First-principles data

compound, symmetry, case, functional, computed smallest direct gap [eV], experiment
ordered Mg0.75Zn0.25O, C2/m, -, optB88-vdW, 3.629, -
MgSiP2 (magnesium silicon phosphide), Pna2_1, constrained to the MgSiAs2 lattice, PBE, 1.935, "unstrained MgSiP2 (chalcopyrite, I-42d): band gap 2.03 eV (298 K, pseudodirect, E perpendicular to c, photoconductivity)"
CuCNS, P6_3mc, -, GW (G0W0 from PBE), 3.166, "CuCNS (rhombohedral beta-CuCNS, R3m): smallest direct gap 3.84 eV (film, UV-vis absorption)"
Ti2PbSiO6, P4mm, constrained to the PbTi2GeO6 lattice, HSE06, 1.872, -